{"compound": "Ga3Al2B3P8", "space_group": "P222, orthorhombic", "system": "neutral Al-on-B antisite (AlB) (site 1 of 3), supercell size: 32 atoms", "method": "HISS+SOC", "calculated widest gap near the Fermi level [eV]": 2.057, "calculated gap between filled and empty levels [eV]": 2.057}
{"compound": "WMoSeTe3", "system": "neutral vacant Te site (VTe) (site 1 of 3) in a sheet, supercell size: 36 atoms", "method": "HISS", "calculated widest gap near the Fermi level [eV]": 1.488, "calculated gap between filled and empty levels [eV]": 1.488}
{"compound": "Na2SrSnI6", "space_group": "R3, rhombohedral", "system": "Li-on-Na substitution (LiNa) (site 2 of 2), sublattice concentration 1/6", "method": "hybrid DFT (HSE06)", "calculated widest gap near the Fermi level [eV]": 3.706, "calculated gap between filled and empty levels [eV]": 3.706}
{"compound": "cotunnite HfO2", "space_group": "Pnma", "method": "r²SCAN+D3(BJ)", "calculated widest gap near the Fermi level [eV]": 3.964, "calculated gap between filled and empty levels [eV]": 3.964, "measured": "HfO2 (phase not stated): band gap 5.55 eV"}
{"compound": "GaTaO4", "space_group": "Pnc2", "system": "neutral Ta vacancy, 24-atom cell", "method": "hybrid DFT (HSE06)", "remark": "doubtful", "calculated widest gap near the Fermi level [eV]": 2.066, "measured": "undoped GaTaO4 (P2/c): band gap 4.61 eV (powder, diffuse reflectance)"}
{"compound": "hexagonal WO3", "space_group": "P6/mmm", "method": "r²SCAN+rVV10", "calculated widest gap near the Fermi level [eV]": 0.966, "calculated gap between filled and empty levels [eV]": 0.966, "measured": "WO3 (hexagonal, P6/mmm): band gap 2.74 eV (nanostructure, UV-vis diffuse reflectance)"}
{"compound": "SrTiSi2O7", "space_group": "Cmcm, orthorhombic", "system": "Sn-on-Si substitution (SnSi), sublattice concentration 1/8", "method": "DD-RSH-CAM", "calculated widest gap near the Fermi level [eV]": 7.510, "calculated gap between filled and empty levels [eV]": 7.510}
{"compound": "Sn2SSe", "space_group": "R3m", "system": "neutral S-on-Sn antisite (next to 3 S), 28-atom cell", "method": "DFT-LDA", "calculated widest gap near the Fermi level [eV]": 0.440, "calculated gap between filled and empty levels [eV]": 0.000}
{"compound": "GaAl5N4P2", "space_group": "P3m1, trigonal", "method": "r²SCAN0", "calculated widest gap near the Fermi level [eV]": 0.840, "calculated gap between filled and empty levels [eV]": 0.840}
{"compound": "Cd2Sn3ZnO6", "space_group": "Cm", "system": "neutral Zn interstitial, 24-atom cell", "method": "HSE06+D3(BJ)", "calculated widest gap near the Fermi level [eV]": 1.578, "calculated gap between filled and empty levels [eV]": 1.578}
{"compound": "tetragonal LaVO4", "system": "Ru-on-vanadium substitution (Ru_V), sublattice concentration 1/6", "method": "DD-r²SCANH", "remark": "doubtful", "calculated widest gap near the Fermi level [eV]": 2.850, "measured": "LaVO4 (P21/c): optical gap 3.4 eV (roughly, from a Tauc plot that assumes an indirect gap, at room temperature, by diffuse reflectance, on a polycrystal)"}
{"compound": "TeSe3O", "space_group": "P1, triclinic", "system": "Bi-on-Se substitution (BiSe) (site 4 of 6), sublattice concentration 1/18", "method": "DFT (PBEsol)", "calculated widest gap near the Fermi level [eV]": 0.381, "calculated gap between filled and empty levels [eV]": 0.000}
{"compound": "K2Al2O3F2", "space_group": "C2/m, monoclinic", "system": "S-on-O substitution (SO) (4-fold site), sublattice concentration 1/12", "method": "HSE03", "calculated widest gap near the Fermi level [eV]": 4.941, "calculated gap between filled and empty levels [eV]": 4.941}
{"compound": "K2BC3N3", "space_group": "Fdd2", "system": "Ge substituting for N (5-fold site), 1 in 12", "method": "DFT (r2SCAN)", "remark": "doubtful", "calculated widest gap near the Fermi level [eV]": 1.004}
{"compound": "In5Ga2P5As2", "space_group": "Imm2, orthorhombic", "method": "r²SCAN-L", "calculated widest gap near the Fermi level [eV]": 0.593, "calculated gap between filled and empty levels [eV]": 0.593}
{"compound": "FrLuS2", "space_group": "P63/mmc, hexagonal", "system": "Hf-on-Lu substitution (HfLu), sublattice concentration 1/8", "method": "DSH", "remark": "doubtful: the k-mesh, or the interpolation on it, may be too coarse", "calculated widest gap near the Fermi level [eV]": 2.809, "net spin moment of the cell [μB]": 0.500, "largest spin moment on one atom [μB]": 0.074}
{"compound": "MgCd3Se2Te2", "space_group": "P3m1", "method": "CAM-B3LYP", "calculated widest gap near the Fermi level [eV]": 3.456, "calculated gap between filled and empty levels [eV]": 3.456}
{"compound": "InPO4", "space_group": "I41/amd, tetragonal", "method": "hybrid DFT (HSE06)", "calculated widest gap near the Fermi level [eV]": 5.133, "calculated gap between filled and empty levels [eV]": 5.133, "measured": "InPO4 (orthorhombic, Cmcm): band gap 4.5 eV"}
{"compound": "CaLaCuSSe2", "space_group": "Cmcm, orthorhombic", "system": "neutral vacant S site (VS), supercell size: 36 atoms", "method": "BEEF-vdW", "calculated widest gap near the Fermi level [eV]": 0.570, "calculated gap between filled and empty levels [eV]": 0.393}
{"compound": "BaSr3Zr4O12", "space_group": "Pm", "system": "neutral O vacancy (site 3 of 8), 40-atom cell", "method": "GAM", "calculated widest gap near the Fermi level [eV]": 2.932, "calculated gap between filled and empty levels [eV]": 0.624}
{"compound": "Mg6CdZnO8", "space_group": "C2/m", "system": "neutral O vacancy (site 3 of 4), 32-atom cell", "method": "HISS", "calculated widest gap near the Fermi level [eV]": 3.299, "calculated gap between filled and empty levels [eV]": 3.299}
{"compound": "ordered Cd0.5Zn0.5Te", "space_group": "P-4m2, tetragonal", "method": "DD-RSH-CAM", "calculated widest gap near the Fermi level [eV]": 2.021, "calculated gap between filled and empty levels [eV]": 2.021}
{"compound": "Rb2Se2O7", "space_group": "C2/c, monoclinic", "system": "P-on-O substitution (PO) (site 1 of 4), sublattice concentration 1/28", "method": "hybrid DFT (HSE06)", "calculated widest gap near the Fermi level [eV]": 2.729, "calculated gap between filled and empty levels [eV]": 2.729, "net spin moment of the cell [μB]": 1, "largest spin moment on one atom [μB]": 0.531}
{"compound": "ZrSi2O6", "space_group": "C2/c, monoclinic", "system": "In-on-Si substitution (InSi), sublattice concentration 1/8", "method": "hybrid DFT (HSE06)", "remark": "doubtful: the cell isn't fully relaxed", "calculated widest gap near the Fermi level [eV]": 4.804, "calculated gap between filled and empty levels [eV]": 1.632, "net spin moment of the cell [μB]": 1, "largest spin moment on one atom [μB]": 0.550}